crystal; space group; case; method; remark; result; experiment
copper(I) cyanide; P6mm, no. 183; cell parameters taken from AuCN; HSE06+D3; -; computed direct band gap 3.519 eV; -
Sc6AlN7; R-3; -; GGA-PBEsol; doubtful: the gap is so narrow that the bands may be crossed or inverted; computed direct band gap 1.135 eV; -
ordered Cs₀.₅Rb₀.₅SrAs; P4mm, no. 99; -; LC-ωPBE; -; computed direct band gap 6.180 eV; -
silicon tetrabromide; I-42m, no. 121; pressure: 2 GPa; HSE06+D3; -; computed direct band gap 5.452 eV; -
tetragonal silver thiogallate; -; under biaxial strain of -1.5% in the (001) plane; GLLB-SC; -; computed direct band gap 2.312 eV; unstrained AgGaS2 (I-42d): band gap = 2.62 eV (298 K)
bismuth sulfobromide; P2₁/m, no. 11; -; GW (G0W0@PBE); -; computed direct band gap 2.696 eV; BiSBr (Pnma): smallest direct gap = 2.03 eV (film, photothermal deflection spectroscopy)
magnesium cyanamide; R-3m, no. 166; under biaxial strain of -1% in the (11-20) plane; HSE; -; "computed direct band gap 5.862 eV; strain energy per atom 2.209 meV per atom; direction-averaged in-plane stress σ_ip (positive for tension) -3.068 GPa"; -
In2Ga2AlAs5; R3m; on the lattice of In2Ga2AlP5; GW (G0W0@HSE06); -; computed direct band gap 1.651 eV; -
ordered Sr₀.₅Ca₀.₅ZnCl₄; I-4, no. 82; -; TASK; -; computed direct band gap 6.577 eV; -
ordered Si₀.₅Ge₀.₅O₂; P1, no. 1; pressure: 4 GPa; GLLB-SC; -; computed direct band gap 7.828 eV; -
strontium chromate; I4₁/amd, no. 141; -; HSE; -; "computed direct band gap 3.721 eV; hole effective mass (harmonic mean over directions) 4.815 m_e"; -
Ba3CaTe4; Cmmm; -; HSE; -; computed direct band gap 2.292 eV; -
Zn₃Cd₂MgO₆; R3, no. 146; -; HSE; -; "computed direct band gap 2.254 eV; hole effective mass (harmonic mean over directions) 0.794 m_e"; -
ordered Al₀.₅In₁.₅GeS; C2, no. 5; cell parameters taken from AlIn₃Si₂S₂; GW (G0W0@HSE06); -; computed direct band gap 1.394 eV; -
CdZnS2; R3m; -2.4% uniaxial strain along [0001], other dimensions held; r2SCAN0; -; computed direct band gap 3.521 eV; -
PbAgCsF₆; P312, no. 149; -; r2SCAN+rVV10; -; computed direct band gap 1.578 eV; -
Sc₃LuO₆; R3, no. 146; cell parameters taken from LaSc₃O₆; HSE; -; computed direct band gap 5.933 eV; -
HgAsAlSeTe₃; P1, no. 1; -; HSEsol; -; "computed direct band gap 1.385 eV; Hill shear modulus 10.61 GPa; Hill-averaged Young's modulus 27.75 GPa; Poisson's ratio (Hill) 0.307; longitudinal wave speed c_L in a polycrystal 2.539 km/s; transverse sound velocity v_t of the polycrystalline aggregate 1.339 km/s"; -
Zn₄PbSe₂Te₃; R3m, no. 160; -; HSE; -; computed direct band gap 1.382 eV; -
AgCNS; R3m, no. 160; uniaxial [1-100] strain of +1%; r2SCAN+SOC; -; computed direct band gap 2.959 eV; -
ordered Mg₀.₅Hg₀.₅SnP₂; I-4, no. 82; -; HSE; -; computed direct band gap 1.313 eV; -
magnesium orthosilicate; I-42d, no. 122; -; M06-SX; -; computed direct band gap 6.837 eV; Mg2SiO4 (forsterite, Pnma): optical gap = 7.5 eV (single crystal, onset of absorption, possibly excitonic, band gap may be higher, optical transmission)
Cs2KCo3Se6; C2/m; +1.2% biaxial strain in the (100) plane; B1WC; -; computed direct band gap 1.813 eV; -
VLi₃Se₄; P-43m, no. 215; -; DD-RSH-CAM; -; computed direct band gap 4.190 eV; -